{"compound": "lead tin sulfide Pb6SnS7", "space_group": "Immm", "method": "SCAN", "calculated largest Eg near the Fermi energy [eV]": 0.406, "calculated HOMO-LUMO energy gap ΔEHL [eV]": 0.406}
{"compound": "intermetallic SrMgAl3", "space_group": "I-4m2", "system": "V_Al^0 (4-fold site), supercell of 45 atoms", "method": "HSE06", "density of states within about 0.4 eV of the Fermi energy [states/eV per atom]": 0.286}
{"compound": "BiTi4N2S", "space_group": "P-6m2", "system": "(11-20) slab, 4.8 Å thick film", "method": "PBEsol", "work function [eV]": 3.83}
{"compound": "Ba2As", "space_group": "Pnma", "system": "neutral Ba vacancy (10-fold site), 24-atom cell", "method": "r2SCAN", "density of states within about 0.4 eV of the Fermi energy [states/eV per atom]": 0.736}
{"compound": "Zn2HfO4", "space_group": "Imma", "system": "B substituting for Zn (4-fold site), 1 in 8", "method": "HSE06", "calculated largest Eg near the Fermi energy [eV]": 2.766, "calculated HOMO-LUMO energy gap ΔEHL [eV]": 0.000}
{"compound": "BaIn", "space_group": "Cmcm", "method": "HSE06", "density of states within about 0.2 eV of the Fermi energy [states/eV per atom]": 0.240}
{"compound": "intermetallic MoPd12", "space_group": "Im-3", "system": "V_Pd^0, supercell of 26 atoms", "method": "vdW-DF-C09", "density of states within about 0.4 eV of the Fermi energy [states/eV per atom]": 1.194}
{"compound": "rubidium sodium cadmium oxide RbNaCdO2", "space_group": "C2/c", "system": "(001) slab, 4.8 Å thick film", "method": "HSE12s", "remark": "doubtful: it includes the strain energy of another functional's geometry", "surface formation energy [J m-2]": 0.40}
{"compound": "CrMnRuSb", "space_group": "F-43m", "system": "neutral Cr vacancy, 32-atom cell, from the pure elements", "method": "r2SCAN", "E_form [eV]": -1.45}
{"compound": "lanthanum titanium oxide La4Ti3O12", "space_group": "R-3", "method": "HSE06", "calculated electronic band gap [eV]": 4.63, "experimental value": "optical gap = 3.9 eV (at an unstated temperature, from a diffuse-reflectance Tauc plot, on a powder)"}
{"compound": "Sn3Si3Ge8", "space_group": "Cm", "method": "r2SCAN", "density ρ [g/cm3]": 4.950, "mean nearest-neighbour distance [Å]": 2.455, "lattice parameter along the a axis [Å]": 13.64, "unit-cell parameter b [Å]": 4.102, "cell parameter along the c axis [Å]": 12.31, "lattice parameter β (conventional cell) [deg]": 95.64}
{"compound": "Mg3RhAg2", "space_group": "P4/mmm", "method": "r2SCAN+SOC", "volume [Å^3/atom]": 16.9}
{"compound": "Mo2C (dimolybdenum carbide)", "space_group": "P-31m", "system": "Re_Mo, 1-in-18 replacement", "method": "r2SCAN+rVV10", "energy of substitution [eV]": 0.53}
{"compound": "intermetallic TiV2", "space_group": "I4/mmm", "system": "(110) slab, 6.4 Å thick film", "method": "HSE06", "remark": "doubtful: it includes the strain energy of another functional's geometry", "surface formation energy [J m-2]": 2.48}
{"compound": "SnGe4Si9", "space_group": "R3m", "system": "V_Si^0 (site 8 of 9), supercell of 42 atoms", "method": "PBEsol", "density of states within about 0.4 eV of the Fermi energy [states/eV per atom]": 0.137}
{"compound": "Ba3RuFe2O9", "space_group": "P-3m1", "system": "Os substituting for Fe, 1 in 4", "method": "r2SCAN-L", "remark": "doubtful", "density of states within about 0.4 eV of the Fermi energy [states/eV per atom]": 0.279, "spin polarization around the Fermi energy [%]": -29.81, "total spin moment ms of the cell [μ_B]": 15.78, "highest spin moment of any atom [μ_B]": 3.812}
{"compound": "chromium nitride Cr3N2", "system": "film, in (0001) orientation,, approximately 7 Å thick, with O on the outermost N sites", "method": "HSE06", "calculated electronic band gap [eV]": 0.00}
{"compound": "ZnGaAlS4", "space_group": "I-4", "system": "B substituting for Zn, 1 in 5", "method": "r2SCAN", "remark": "doubtful: two programs disagree under PBEsol", "cell parameter along the c axis [Å]": 10.52}
{"compound": "Ge2Sb2SeTe4", "space_group": "Cm", "system": "(010) surface, 5.9 Å film", "method": "HSE06", "EA [eV]": 3.67}
{"compound": "Ca2RhIn8", "space_group": "P4/mmm", "system": "neutral In vacancy (site 1 of 3), 33-atom cell", "method": "SOGGA", "density of states within about 0.4 eV of the Fermi energy [states/eV per atom]": 0.444}
{"compound": "intermetallic Co5Ni3", "space_group": "I-4m2", "method": "PBEsol", "lattice parameter along the a axis [Å]": 3.479, "cell parameter along the c axis [Å]": 13.75}
{"compound": "NbTaAsP", "space_group": "Pc", "system": "V_As^0 (site 2 of 2), supercell of 32 atoms", "method": "r2SCAN", "average outward displacement of the defect's nearest neighbors [Å]": -0.027, "maximum change in position of a host atom [Å]": 0.060}
{"compound": "intermetallic Ag6Cu3Al2In", "space_group": "C2/m", "method": "BLYP", "remark": "doubtful: it includes the strain energy of another functional's geometry", "enthalpy of mixing ΔH_mix from the P4/mmm end members Ag2CuAl and Ag2CuIn [meV/atom]": 8.369}
{"compound": "intermetallic Ti5Mo", "space_group": "P-1", "system": "(001) slab, 6.6 Å thick film", "method": "PBEsol", "surface formation energy [J m-2]": 1.98}